DFT results

Compound & Symmetry & System & Functional & Remark & Result & expt. \\
\hline
BaCu₂O₂ & I4₁/amd & at 6 GPa & r2SCAN & - & volume 15.4 Å³/atom & BaCu2O2 (I41/amd) at ambient pressure: volume = 16.48 Å³/atom (diffraction) \\
cubic perovskite caesium cadmium chloride & - & +1.5% biaxial strain in the (001) plane & PBEsol & - & computed band gap 1.59 eV & unstrained CsCdCl3 (P63/mmc): optical gap = 4.75 eV (optical absorption) \\
NiFe₅ & P2/m & - & PET-OMat-S (machine-learned potential) & without LO-TO splitting & highest zone-center phonon 309 cm-1 & - \\
InGa₃AsP₃ & R3m & - & r2SCAN+SOC & - & computed smallest direct gap 1.182 eV & - \\
AgPd & P4/nmm & 2 + 2 superlattice & HSE06 & - & density of states within about 0.4 eV of the Fermi level 0.409 states/eV per atom & - \\
MgHfAg₂ & Fm-3m & - & r2SCAN & - & density of states within about 0.2 eV of the Fermi level 0.456 states/eV per atom; mean Fermi velocity 5.828 10⁵ m/s; shear modulus (Hill average) 39.12 GPa; Young's modulus (Hill average) 104.6 GPa; elastic constant C11 131.9 GPa; elastic constant C12 94.84 GPa & - \\
Zr2InAl & P4/mmm & -1% biaxial strain in the (100) plane & LDA & without LO-TO splitting & highest zone-center phonon 322 cm-1 & - \\
In₂Al₃As₃P₂ & R3m & +1% biaxial strain in the (0001) plane & PBEsol & - & computed smallest direct gap 1.219 eV & - \\